[PET-OMAD-S (machine-learned potential)] ScPd2Zn2 (space group P-3m1): lowest zone-center optical phonon frequency (negative if imaginary) = 95.39 1/cm
[MACE-MPA-0 (machine-learned potential)] Al3BAs3Sb (space group P3m1): arithmetic mean of the Voigt and Reuss shear moduli = 29.36 GPa, isotropic Young's modulus in the Voigt–Reuss–Hill (VRH) scheme = 77.67 GPa, C11 = 107.0 GPa, C12 = 55.75 GPa, C13 = 45.51 GPa, C33 = 155.5 GPa
[MACE-MPA-0 (machine-learned potential)] ordered In0.5Ga0.5P (space group Cm): lowest zone-center optical phonon frequency (negative if imaginary) = 61.99 1/cm
[HSE06] silver tetrathiophosphate (space group I-42m): volume = 22.1 Å^3/atom; vs measured: Ag3PS4 (Pmn21): volume 21.32 Å³/atom (diffraction)
[PBEsol] B2 PtAl: volume = 14.3 Å^3/atom
[BEEF-vdW] NdInOSe2 (space group P4/nmm): volume = 23.1 Å^3/atom
[r2SCAN] Sr3Al2P4 (space group C2/c): lattice parameter a = 13.20 angstrom, unit-cell edge length b = 10.18 angstrom, c-axis lattice parameter = 6.685 angstrom, theoretical density = 3.260 g/cm3, average nearest-neighbor distance = 2.600 angstrom, conventional-cell β = 91.23 degrees
[RS-DDH] CaSb2S4 (space group R-3m): calculated direct band gap = 1.390 eV
[HSE06] ordered Mg0.25Cd0.75Se0.25Te0.75 (space group R3m), +3.6% shear strain between [11-20] and [0001]: lowest zone-center optical phonon frequency (negative if imaginary) = 24.91 1/cm
[r2SCAN] Zr2Co2Ag (space group Immm), +1.5% biaxial strain in the (001) plane, other dimensions held (remark: without LO-TO splitting): highest optical phonon frequency at Γ = 292 1/cm
[rVV10] SnPtS3Se (space group Cm), +2% uniaxial strain along [001]: calculated band-gap energy = 0.33 eV
[HSE06] SrLiSb (space group P-6m2), on the lattice of SrLiBi (remark: without LO-TO splitting): highest optical phonon frequency at Γ = 353 1/cm
[HISS] Fe2Co4NiPtB4 (space group Amm2): calculated band-gap energy = 0.00 eV
[PBEsol] CaGaSiN (space group P4/nmm): ΔEf = -0.58 eV/atom
[HSE06] Al2Sc2Zr (space group I4/mmm): bulk modulus B0 = 76 GPa
[PBEsol] α-PbO2-type stannic oxide (space group Pbcn), +2.4% biaxial strain in the (001) plane, other dimensions held: lowest zone-center optical phonon frequency (negative if imaginary) = 132.7 1/cm
[HISS+SOC] LaPt5P (space group P4/mmm): near-Fermi-level density of states (DOS, window half-width ≈ 0.2 eV) = 0.302 states/eV per atom
[PBEsol] Pt5InAs (space group P4/mmm): 300 K lattice-scattering resistivity in the basal plane = 17.99 μΩ cm, c-axis electron-phonon resistivity at 300 K = 11.28 μΩ cm, electron-phonon interaction constant lambda = 0.103, conduction-electron mean free path at 300 K = 32.72 nm
[CAM-B3LYP] Pb4CdSTe4 (space group R-3m): calculated direct band gap = 3.308 eV
[mTASK] zirconium germanate (space group Cmmm): direction-averaged hole mass mh (harmonic mean) = 1.716 m_0
[GFN1-xTB (tight binding)] ordered Sn0.25Si0.75 (space group Pmm2): max. Γ phonon freq. (computed cell) = 482.0 1/cm
[LDA (VWN)] LaAuAlSi2 (space group I4mm): calculated band-gap energy = 0.00 eV
[evGW0@r²SCAN] wolframite-type zinc tungstate: calculated direct band gap = 4.975 eV
[PBEsol] WMnAl (space group I4mm): bulk modulus B0 = 222 GPa